BLYP predicts that Ir(Sr) in cubic TiSrO3 (1 out of 8) (remark: doubtful: the cell's symmetry or starting geometry may have kept it from a lower structure) has a calculated widest band gap in the vicinity of the Fermi level of 0.525 eV and a calculated occupied-unoccupied gap of 0.377 eV. In the lab, undoped TiSrO3 (perovskite, Pm-3m) shows a band gap of 3.25 eV (indirect).
DSH predicts that Ir(Lu) in C-type Lu2Si2O7 (1 out of 6) has a calculated widest band gap in the vicinity of the Fermi level of 6.708 eV and a calculated occupied-unoccupied gap of 6.708 eV. In the lab, undoped Lu2Si2O7 (C2/m) shows an optical gap of 7.15 eV (10 K, exciton peak in synchrotron VUV luminescence excitation).
optB86b-vdW predicts that tetragonal Al3GaSc2N6 [P4mm, #99] has a calculated widest band gap in the vicinity of the Fermi level of 0.707 eV and a calculated occupied-unoccupied gap of 0.707 eV.
HSE06 gives N substituting for O (3-fold site) in BaZnO2 [Pnma] (1 in 16) (remark: doubtful) a calculated widest band gap in the vicinity of the Fermi level of 1.943 eV.
HSE06 gives B(Al) (site 2 of 4) in monoclinic ordered In0.375Ga0.125Al0.5As [Pm, #6] (6.25% B doping) a calculated widest band gap in the vicinity of the Fermi level of 1.445 eV and a calculated occupied-unoccupied gap of 1.445 eV.
rev-vdW-DF2 gives Cl(Se) (next to 1 In and 2 Sb) in monoclinic InBa2SbSe5 [P21, #4] (1 out of 20) (remark: doubtful: the cells may differ in a second way, such as a distortion that only some of them made, so their differences needn't come from the stated change) a calculated widest band gap in the vicinity of the Fermi level of 0.639 eV and a calculated occupied-unoccupied gap of 0.000 eV. In experiments on undoped InBa2SbSe5 (orthorhombic), the band gap is 1.92 eV.
DD-PBE0 gives cubic CaSiO3 perovskite [Pm-3m, #221] a calculated widest band gap in the vicinity of the Fermi level of 6.905 eV and a calculated occupied-unoccupied gap of 6.905 eV.
HSE12 gives cubic GaCoTaLi [F-43m, #216] a calculated widest band gap in the vicinity of the Fermi level of 1.794 eV and a calculated occupied-unoccupied gap of 1.794 eV.
AM05 gives Al6PAs4Sb [Pm] a calculated widest band gap in the vicinity of the Fermi level of 0.874 eV and a calculated occupied-unoccupied gap of 0.874 eV.
DD-RSH-CAM+SOC predicts that orthorhombic WZr3N6 [Cmc21, #36] has a calculated widest band gap in the vicinity of the Fermi level of 2.610 eV and a calculated occupied-unoccupied gap of 2.610 eV.
HSE06 predicts that As(P) (site 4 of 8) in monoclinic ordered In0.125Al0.875P [Cm, #8] (1 out of 24) has a calculated widest band gap in the vicinity of the Fermi level of 1.700 eV and a calculated occupied-unoccupied gap of 1.700 eV.
HSE06 gives a neutral Sb-on-Ga antisite (next to 4 P) in Ga8P5Sb3 [R3] (32-atom cell) a calculated widest band gap in the vicinity of the Fermi level of 0.439 eV and a calculated occupied-unoccupied gap of 0.439 eV.